r2SCAN meta-GGA predicts that Pd2BeAl (space group P4/mmm) has a volume per atom of 12.7 Å³ per atom. HSE06 hybrid DFT gives K2Cu2HfTe4 (space group C222) a calculated bandgap energy of 1.87 eV. r2SCAN+rVV10 gives B1 RbF a net spin moment of 0.00 μB per atom. HSE06 hybrid DFT predicts that GaAlF4 (space group C2/c) has a calculated bandgap energy of 4.44 eV. r2SCAN meta-GGA gives InAlSe2S (space group R3m) a ρ of 4.47 g cm⁻³, an energy above the lowest-energy combination of other phases of 75 meV/atom and a cohesive energy per atom of 3.66 eV/atom. HSE06 hybrid DFT gives Cs2GeF6 (space group Fm-3m) a volume per atom of 21.1 Å³ per atom. Measurements on it find a volume of 20.18 Å³/atom (diffraction). r2SCAN+rVV10 gives TaNF (space group Pmmn) a net spin moment of 0.00 μB per atom. r2SCAN meta-GGA gives Al2O3 (space group Cmc21) a me* of 0.46 m0. DFT (PBEsol) predicts that BaPd5P3 (space group Cmcm) has a mean linear thermal expansion coefficient at 300 K (full QHA, PBEsol) of 14.8 ppm/°C and a proportion of the expansion from γ > 0 modes offset by γ < 0 modes at 300 K in PBEsol of 0.0 %. r2SCAN+rVV10 gives BiSnSe2Br (space group C2/m) a ρ of 6.27 g cm⁻³, an energy above the lowest-energy combination of other phases of 41 meV/atom and a cohesive energy per atom of 3.11 eV/atom. r2SCAN+rVV10 gives Bi2O2Se (space group I4/mmm) a ΔEf of -1.11 eV/atom. In the lab, it shows a formation enthalpy of -438 kJ/mol (give or take 0.035, at 298 K, from decomposition pressures). r2SCAN+rVV10 gives Nb4CoP (space group P4/mcc) a ΔEf of -0.47 eV/atom. r2SCAN meta-GGA predicts that Au3Zn (space group I4/mmm) has a net spin moment of 0.00 μB per atom. r2SCAN meta-GGA predicts that K2LaO(AsO4) (space group Ima2) has a net spin moment of 0.00 μB per atom. Boltzmann equation in r2SCAN gives M-NdTaO4 (temperature: 300) an average lattice thermal conductivity at 300 K (r2SCAN) of 4.23 W/m-K, a worst-direction phonon thermal conductivity kph at 300 K (Boltzmann transport, r2SCAN) of 3.43 W/m-K, a ratio of maximum to minimum directional lattice thermal conductivity at 300 K from the Boltzmann transport equation with the r2SCAN functional of 1.44, a mean fractional phonon linewidth ⟨Γ/ω⟩ at T = 300 K from r²SCAN of 2.7 % and a relative coherence contribution to the lattice thermal conductivity at 300 K (BTE, r2SCAN) of 9 %. r2SCAN+rVV10 gives BaIBr2 (space group C2/m) a volume per atom of 41.1 Å³ per atom.